DFT results

AgMg2La (F-43m, #216) was studied in DFT (r2SCAN), where its net magnetic moment μ equals 0.00 Bohr magnetons per atom. Within DFT (r2SCAN), TaTlS3 (Cmc21, #36) is found to have a computed energy gap of 1.06 eV. Experiment gives TaTlS3 (Pnma) an optical gap of 0.78 eV (at an unstated temperature). Within DFT (r2SCAN), Li7ONTe (Imma, #74) is found to have an average volume per atom of 12.4 A^3/atom. V2NiS4 (Fd-3m, #227) was studied in DFT (PBEsol), where its density ρ equals 4.48 g/cc and its D(EF) equals 0.67 per eV per atom.